Simulation summary

SnP (R-3m)
functional: r2SCAN+D3(BJ)
volume per atom: 26.7 Å³/atom

Al4AsP3 (Pmm2)
functional: r2SCAN
volume per atom: 21.1 Å³/atom

AlFBrI (#160)
functional: r2SCAN+D3(BJ)
volume per atom: 21.6 Å³/atom

Au3In (Pmmn), -0.75% biaxial strain in the (001) plane
functional: MACE-MPA-0 (machine-learned potential)
volume per atom: 18.9 Å³/atom
experiment: unstrained Au3In (Pmmn): volume 17.98 Å³/atom (diffraction)

AuAgY2Ca2Te6 (#38), -1% biaxial strain in the (001) plane
functional: PET-OMat-S+D3(BJ) (machine-learned potential)
volume per atom: 27.7 Å³/atom

SrCa5Te6 (C2/m)
functional: MACE-MPA-0 (machine-learned potential)
volume per atom: 33.6 Å³/atom

AlSiP (#156)
functional: WC
volume per atom: 20.8 Å³/atom

CaF2-type platinum dialuminide
functional: HSE06
volume per atom: 17.2 Å³/atom
experiment: volume 17.20 Å³/atom (diffraction)

Cd2PbS2Se (#36)
functional: HSE06
volume per atom: 29.4 Å³/atom

BaIr2Cu (R3m), -3.6% biaxial strain in the (0001) plane
functional: r2SCAN
volume per atom: 21.5 Å³/atom

BeZnTe2 (Pmn21)
functional: vdW-DF2
volume per atom: 27.9 Å³/atom

Zn5S4Te (#160), at 4.5 GPa
functional: SevenNet-0+D3(BJ) (machine-learned potential)
volume per atom: 19.9 Å³/atom

Cd2Ni3W (#123)
functional: SevenNet-0 (machine-learned potential)
volume per atom: 14.5 Å³/atom

B2AsP (#115), 3 + 3 superlattice
functional: r2SCAN
volume per atom: 12.7 Å³/atom

Ca2NaKCl2Br4 (#38)
functional: optB86b-vdW
volume per atom: 28.6 Å³/atom

Ga4InAs5 (#160)
functional: PBEsol
volume per atom: 23.7 Å³/atom

SnBa4P (#123)
functional: LDA
volume per atom: 39.8 Å³/atom

Al2CuCo (#26)
functional: r2SCAN
volume per atom: 12.3 Å³/atom

HgCdSeTe (#156)
functional: PET-OMat-S (machine-learned potential)
volume per atom: 33.5 Å³/atom

Al6GaBN8 (#216)
functional: r2SCAN
volume per atom: 10.0 Å³/atom

CsRbNa2SeTe (P4mm)
functional: r2SCAN
volume per atom: 35.7 Å³/atom

FeSc5Te6 (#162)
functional: HSE06
volume per atom: 25.0 Å³/atom

TiCs2F4Cl2 (#12), -1.6% biaxial strain in the (001) plane
functional: PBEsol
remark: doubtful
volume per atom: 26.1 Å³/atom

In2Ni2Sb (#164)
functional: MACE-MPA-0 (machine-learned potential)
volume per atom: 18.6 Å³/atom

Lu2Si2O7 (C2/m)
functional: PBEsol
volume per atom: 12.5 Å³/atom
experiment: volume 12.51 Å³/atom (293 K, diffraction)

InAuIrZr (#216)
functional: HSE06
volume per atom: 18.2 Å³/atom

NiCuCaP2 (#119)
functional: PBEsol
volume per atom: 14.3 Å³/atom

NiZrGe (#186)
functional: HSE06
volume per atom: 15.7 Å³/atom

SnIn2Se4 (#12)
functional: PET-OMAD-S (machine-learned potential)
volume per atom: 26.5 Å³/atom

SnTi2N (#160)
functional: r2SCAN+D3(BJ)
volume per atom: 14.0 Å³/atom

BaSiF6 (barium fluorosilicate) (#225), +1.5% biaxial strain in the (001) plane
functional: r2SCAN+D3(BJ)
volume per atom: 20.1 Å³/atom
experiment: unstrained BaSiF6 (R-3m): volume 13.08 Å³/atom (diffraction)

Ga2Al2InPAs4 (#8)
functional: PBEsol0
volume per atom: 22.8 Å³/atom